Simulation summary

Formula	Space group	Case	Method	Remark	Result	measured
CoNiGeSi	Pm	uniaxially strained by +2% along [001], zero transverse strain	MACE-MPA-0 (machine-learned potential)	-	E_strain 3.149 meV per atom; uniaxial stress σ (positive in tension) 3.928 GPa	-
TiZr₃O₈	I4/mmm	-	DFT-HSE06	-	computed bandgap energy 3.3 eV	-
Zn₄ZrSb₂As₂	P4/mmm	(001) in-plane biaxial strain of +3%	DFT-r2SCAN	-	mean atomic volume 23 Å3/atom	-
Ge₅Si₃	P3m1	uniaxial [0001] strain of -2.4%	Tersoff (force field)	-	softest optical mode frequency at q = 0 (negative if unstable) 71.33 cm⁻¹	-
Ca₆P₃Br₂Cl	P31m	-	vdW-DF2	-	mean atomic volume 31 Å3/atom	-
InGa₃Te₂Se₂	P3m1	(0001) in-plane biaxial strain of -2.4%	vdW-DF-cx	-	computed bandgap energy 0.7 eV	-
Mg₂PbP₂	P4̄m2	-	DFT-PBE	-	computed bandgap energy 0.0 eV	-
Mg₂LiSc₃In₂	P4̄m2	-	optB88-vdW	doubtful: it includes the strain energy of another functional's geometry	enthalpy of formation -0.3 eV per atom	-
SiO₂	I4₁/amd	-	BKS (force field)	doubtful	energy relative to the Cm phase -255.1 meV per atom	-
ThB12	Fm-3m	at 10 GPa	DFT-r2SCAN	-	N(E) within ~0.4 eV of EF 0.119 states/eV per atom	-
TiNiSi₄	R3̄m	-	DFT-PBEsol	-	bulk modulus B0 142 GPa	-
GeBi₂Te₄	R3m	-	rev-vdW-DF2	-	mean atomic volume 33 Å3/atom	GeBi2Te4 (R-3m): volume 29.61 Å³/atom (diffraction)
zinc-blende NbN	-	-	DFT-PBE	-	mean atomic volume 14 Å3/atom	NbN (Fm-3m): volume 10.57 Å³/atom (diffraction)
NaLaZr₂O₆	Amm2	-	DFT-r2SCAN	-	enthalpy of formation -3.4 eV per atom	-
Mn3AgN	P-4m2	-	MACE-MPA-0 (machine-learned potential)	doubtful	mean atomic volume 12 Å3/atom	Mn3AgN (Pm-3m): volume 12.99 Å³/atom (diffraction)
GaAlSb2	R3m	-	DFT-PBEsol	doubtful: the gap is so narrow that the bands may be inverted	conduction-band effective mass 0.03 mₑ	-
Co₃NiSi₄	R3	(0001) in-plane biaxial strain of -2%	DFT-PBEsol	-	mean atomic volume 10 Å3/atom	-
YAlO₃	R3̄	under an applied pressure of 4 GPa	HSE06@PBE	-	computed lowest direct bandgap 6.818 eV	-
Y₄Se₃	R3̄m	-	PET-OMat-S (machine-learned potential)	-	enthalpy of formation -1.5 eV per atom	-
NiAs-type TiAs	-	(0001) in-plane biaxial strain of +0.8%	DFT-PBEsol	-	mean atomic volume 17 Å3/atom	-
MnP-type NiSi	Pnma	-	PET-OMat-S (machine-learned potential)	-	softest optical mode frequency at q = 0 (negative if unstable) 156.5 cm⁻¹	-
Si₂GeO₆	C2	uniaxial [100] strain of -0.75%	GLLB-SC	doubtful	directional harmonic mean hole mass ⟨1/mh*⟩⁻¹ 4.251 mₑ	-
AuTl₃	Pm3̄n	-	r2SCAN+SOC	-	computed bandgap energy 0.0 eV	-
CaMn₃Co₄O₁₂	Im3̄	-	PBE+U	-	enthalpy of formation -1.7 eV per atom	-